Calculated properties

Formula & Symmetry & Case & Method & Result & measured \\
\hline
rutile-type nickel fluoride & - & +1.6% axial strain in the [110] direction & mBJ & largest spin moment on one atom 1.860 μB & unstrained NiF2 (rutile, P42/mnm): ordered moment 2 μB (for Ni) \\
AgCuNi$_2$O$_4$ & No. 194 & - & r²SCAN & largest spin moment on one atom 1.160 μB & - \\
La$_4$Co$_2$Sn$_5$ & No. 12 & - & PBE & largest spin moment on one atom 0.530 μB & - \\
GeCrTe$_3$ & - & atomically thin sheet, ε$_{biax}$ = +4% in plane & revPBE & largest spin moment on one atom 3.642 μB & - \\
Pb2TiRuO6 & Pmm2 & - & AM05 & largest spin moment on one atom 0.436 μB & - \\
BaLaFe$_2$O$_5$ & No. 51 & - & PBE+U & largest spin moment on one atom 4.190 μB & - \\
spinel Sc$_2$MnS$_4$ & - & -0.8% axial strain in the [001] direction & PBE & largest spin moment on one atom 4.062 μB; energy relative to the unstrained cell 0.226 meV/atom; uniaxial stress, positive in tension -0.404 GPa & unstrained Sc2MnS4 (cubic spinel, Fd-3m): ordered moment 5.27 μB (single crystal, for Mn, 1.38 K, single-crystal neutron diffraction refinement) \\
NiP$_2$SnSe$_6$ & No. 5 & - & LDA & largest spin moment on one atom 0.939 μB & - \\
Mn$_2$Cr$_2$Ta$_2$O$_9$ & No. 15 & - & PBE+U & largest spin moment on one atom 4.620 μB & - \\
nickel phosphorus trisulfide (NiPS$_3$) & No. 12 & (001) in-plane biaxial strain of +1.5% & LDA & largest spin moment on one atom 1.045 μB & unstrained NiPS3 (C2/m): ordered moment 1.05 μB (for Ni, by neutron diffraction) \\
WCrO$_3$F$_2$ & No. 11 & - & r²SCAN & largest spin moment on one atom 3.690 μB & - \\
rutile-type cobalt(II) fluoride & - & - & PBEsol & largest spin moment on one atom 2.490 μB; shear modulus (Hill average) 21.96 GPa; Young's modulus (Hill average) 62.10 GPa; Poisson's ratio (Hill average) 0.414; longitudinal speed of sound in a polycrystal 5.639 km/s; transverse speed of sound in a polycrystal 2.163 km/s & ordered moment 2.57 μB (for Co, at a low temperature), shear modulus 39.2 GPa (single crystal, Voigt-Reuss-Hill average of measured single-crystal constants), Poisson's ratio 0.347 (rutile, 298 K, Hill average from single-crystal elastic constants, ultrasonic pulse), longitudinal speed of sound 5.438 km/s (rutile, 298 K, isotropic Hill average from single-crystal elastic constants, resonance), transverse speed of sound 2.92 km/s (rutile, polycrystal) \\
TiVO$_4$ & No. 31 & - & PBE+U & largest spin moment on one atom 1.000 μB & - \\
CuCrHfSe$_4$ & No. 10 & - & PBEsol & largest spin moment on one atom 2.816 μB & - \\
HfVSe$_4$ & No. 123 & - & LDA & largest spin moment on one atom 1.880 μB & - \\
Ba3MnNiO6 & C2/c & - & PBE+U & largest spin moment on one atom 3.860 μB & - \\